We ran PET-OMAD-S+D3(BJ) (machine-learned potential) on YAgO2 (P63/mmc) (+3.6% isotropic strain within the (0001) plane) and found that its volume is 16.6 Å³/atom.

When WSbF (P-6m2) (at 1 GPa) is calculated with rev-vdW-DF2, the volume is 17.6 Å³/atom.

When unstrained La2NiO4 (Cmce) is measured, the volume is 13.44 Å³/atom (diffraction). When La2NiO4 (Fmmm) (+1.2% biaxial strain in the (110) plane) is calculated with PBEsol, the volume is 13.1 Å³/atom.

In experiments on ZnS (P63mc), the volume is 19.81 Å³/atom (diffraction). We ran PBE on wurtzite ZnS (P63mc) and found that its volume is 20.3 Å³/atom.